Formula, Symmetry, System, Functional, Remark, Magnetic moment [μB per atom], experiment
Ni6Pt6PdCo, "Cm, No. 8", -, r2SCAN, -, 0.6, -
Fe2Sr2NaN3, "C2/c, No. 15", -4.5% [100] uniaxial strain, PBEsol, -, 0.0, -
Au2Ce2O2TeS, "Imma, No. 74", -, r2SCAN+SOC, -, 0.1, -
VInCaF6, "P312, No. 149", "uniaxial strain ∥ [0001]: +2%, transverse dimensions constant", BLYP, -, 0.2, -
Fe2Co9Pd, P3m1, -, MS-PBEl, -, 1.7, -
CrCs2ClBr5, "I4mm, No. 107", +1.2% biaxial strain parallel to (001), r2SCAN, -, 0.2, -
NiPd2Fe4Mn, "P4/mmm, No. 123", +1.2% [100] uniaxial strain, r2SCAN, -, 2.1, -
L12 Pd3V, -, -, PBEsol, -, 0.3, -
Mn3VSe6, "R-3, No. 148", -1.6% biaxial strain parallel to (0001), PBEsol, -, 0.9, -
Fe2Mo3, "P4/mmm, No. 123", -, BLYP, -, 0.7, -
Ni5Pd3, "P4/mmm, No. 123", -, LDA, -, 0.5, -
Fe2LaGe, "P63/mmc, No. 194", -, LAK, -, 1.1, -
NiUP2, "P4/nmm, No. 129", +1.5% biaxial strain parallel to (001), PBEsol, -, 0.3, -
MnTiF6, P-1, -2% biaxial strain in the (010) plane, HSE12s, -, 0.0, -
Al2Fe6O, "Fm-3m, No. 225", -, PBEsol, -, 0.9, -
Ti2SiCrC4, "P3m1, No. 156", cell parameters taken from Ti2SiMoC4, LDA, -, 0.2, -
CoPuC2, "Amm2, No. 38", "under biaxial strain of +2.25% in the (001) plane, other dimensions fixed", PBEsol+SOC, -, 1.1, -
ScFeLa2Se6, "Fm-3m, No. 225", -, r2SCAN, doubtful, 0.1, -
Al5NiMn4, "P4/mmm, No. 123", "under biaxial strain of +2% in the (100) plane, other dimensions fixed", r2SCAN, -, 1.1, "unstrained Ni0.2Mn0.8Al (alloy, Pm-3m): saturation moment per atom = 0.62 μB (4 K, vibrating sample magnetometry)"
Rb2AgCrI6, P-3m1, spins alternating (0001) planes, PBEsol, -, 0.0, -
CuLi3Cl6, "R3, No. 146", -, r2SCAN, -, 0.2, -
VBaO3, "P21/m, No. 11", -, PBEsol, -, 0.2, -
Co6BSn2, "P-62m, No. 189", -, MVS, -, 0.9, -
Sn2CrO6, "P42/mnm, No. 136", "uniaxial strain ∥ [110]: -2.4%, transverse dimensions constant", LDA, -, 0.2, -